Calculated properties

WZ aluminum arsenide, +3% biaxial strain in the (0001) plane by SCAN -> calculated smallest direct gap 1.596 eV [lab value: unstrained AlAs (F-43m): smallest direct gap = 3.02 eV (at room temperature)]
MoGe (space group P213), on the lattice of RuGe by PBEsol -> mean distance to the nearest neighbour 2.441 Å, mean distance from the Mo site to its 13 nearest neighbours 2.763 Å
Ge1 O6 Zr2 (space group C222) by PBE -> mean electron mass 0.70 electron masses
IrAl2 (space group P4/mmm) by LDA -> volume 16 Å³ per atom
orthorhombic ruthenium diboride, +1% uniaxial strain along [001] by MACE-MPA-0 (machine-learned potential) -> energy relative to the unstrained cell 1.642 meV/atom, uniaxial stress, positive in tension 5.838 GPa
Hf3ZrTi2N6 (space group P-1), -1.6% biaxial strain in the (001) plane by r2SCAN+SOC -> calculated band gap 0.0 eV
barium calcium tungstate (space group I4/m) by LDA (remark: without LO-TO splitting) -> top optical phonon 834 cm⁻¹ [lab value: highest zone-centre phonon = 834 cm⁻¹ (powder, Raman)]
silver manganese oxide (Ag6MnO4) (space group P63mc), on the lattice of Na6MnO4 by PBEsol (remark: doubtful) -> density of states within about 0.4 eV of the Fermi level 0.186 states/eV per atom
tantalum niobium carbide (TaNbC2) (space group P4/mmm), +1.5% uniaxial strain along [110], other dimensions held by PBEsol -> density of states within about 0.2 eV of the Fermi level 0.335 states/eV per atom, mean Fermi velocity 8.585 10⁵ m/s, energy relative to the unstrained cell 4.671 meV/atom, uniaxial stress, positive in tension 9.382 GPa
B2 cesium chloride, -1.5% biaxial strain in the (001) plane by PBE -> volume 36 Å³ per atom [lab value: unstrained CsCl (Pm-3m): volume = 35.04 Å³/atom (diffraction)]
Ba2HfMnO6 (space group P4/mmm) by PET-OMat-S (machine-learned potential) (remark: not the ground state) -> shear modulus (Hill average) 92.59 GPa, Young's modulus (Hill average) 226.8 GPa, elastic constant C11 253.7 GPa, elastic constant C12 78.81 GPa, elastic constant C13 73.96 GPa, elastic constant C33 276.8 GPa
B2 LuAu, -3% biaxial strain in the (111) plane, other dimensions held by r2SCAN -> density of states within about 0.2 eV of the Fermi level 0.437 states/eV per atom, mean Fermi velocity 8.008 10⁵ m/s, energy relative to the unstrained cell 33.67 meV/atom, mean in-plane stress, positive in tension -8.356 GPa
cristobalite-type gallium phosphate (space group C2221) by HSE06@PBE -> calculated band gap 6.3 eV [lab value: GaPO4 (P3121): band gap = 7.1 eV]
WMoO6 (space group P21), +2.25% shear strain between [100] and [010] by HSE06@PBE -> calculated band gap 2.9 eV
vanadium dioxide(R) by CHGNet 0.3.0 (machine-learned potential) (remark: doubtful: it relaxed to a cell whose proportions differ from the given one's by over 8%) -> shear modulus (Hill average) 60.97 GPa, Young's modulus (Hill average) 166.6 GPa, elastic constant C11 259.9 GPa, elastic constant C12 205.9 GPa, elastic constant C13 167.4 GPa, elastic constant C33 271.2 GPa
monoclinic WO3 (space group P21/c), at 2 GPa by PBE (remark: doubtful) -> mean electron mass 0.52 electron masses [lab value: WO3 (P21/c) at ambient pressure: electron mass = 0.9 m_e (298 K, approximate value)]
yttrium lutetium oxide (YLuO3) (space group P-3m1), +1% biaxial strain in the (0001) plane by HSE06@PBE -> calculated smallest direct gap 6.215 eV
indium aluminum antimonide (In2AlSb3) (space group I-4m2) by r2SCAN (remark: doubtful: it includes the strain energy of another functional's geometry) -> energy of formation -0.2 eV per atom
intermetallic NiW (space group P4/mmm) by PET-OMat-S (machine-learned potential) -> bulk modulus 242 GPa
SiO2 (space group P6222), +4.5% shear strain between [11-20] and [1-100] by non-SCC DFTB (tight binding) -> energy relative to the unstrained cell 4.572 meV/atom, shear stress 2.511 GPa
hexagonal sodium bismuthide (space group P63/mmc) by PBEsol -> shear modulus (Hill average) 10.69 GPa, Young's modulus (Hill average) 26.80 GPa, elastic constant C11 36.79 GPa, elastic constant C12 14.62 GPa, elastic constant C13 4.23 GPa, elastic constant C33 43.46 GPa
Ru2IrNiSi8 (space group R3m) by PET-OMAD-S (machine-learned potential) -> volume 14 Å³ per atom
strontium hafnium zirconium oxide (Sr2HfZrO6) (space group Pmm2) by MACE-MPA-0 (machine-learned potential) (remark: without LO-TO splitting) -> top optical phonon 780 cm⁻¹
CaMgW2Se8 (space group I-4) by PBEsol -> density of states within about 0.4 eV of the Fermi level 0.194 states/eV per atom
Co1 Cu4 Ir1 Mo1 W1 (space group Amm2), +1% biaxial strain in the (001) plane by PET-OMat-S (machine-learned potential) -> energy relative to the unstrained cell 2.237 meV/atom, mean in-plane stress, positive in tension 2.579 GPa
lithium silver fluoride (LiAgF2) (space group R-3m), -2% uniaxial strain along [1-100] by PBE+D3(BJ) -> mean electron mass 1.04 electron masses
copper zinc gallium sulfide (CuZn2GaS4) (space group I-42m), +2% uniaxial strain along [001], other dimensions held by PBEsol (remark: doubtful) -> mean electronic relative permittivity 7.337, long-wavelength refractive index (mean over directions) 2.709
B1 C1 Ta4 (space group P4/mcc) by optB88-vdW -> density of states within about 0.4 eV of the Fermi level 0.436 states/eV per atom
S1 Sb8 Se6 Te5, sheet by HSE06@PBE (remark: doubtful) -> ionization potential 4.7 eV
scandium lead tantalum oxide (ScPb2TaO6) (space group Pmm2), -1% uniaxial strain along [001] by HSEsol -> calculated smallest direct gap 3.740 eV
O5 P1 W1 (space group Pnma), +1% biaxial strain in the (001) plane, other dimensions held by PBEsol (remark: doubtful) -> density of states within about 0.4 eV of the Fermi level 0.371 states/eV per atom
Ag (space group Fm-3m), -3% uniaxial strain along [110] by SCC-DFTB (tight binding) -> volume 19 Å³ per atom [lab value: unstrained Ag (Fm-3m): volume = 17.06 Å³/atom (diffraction)]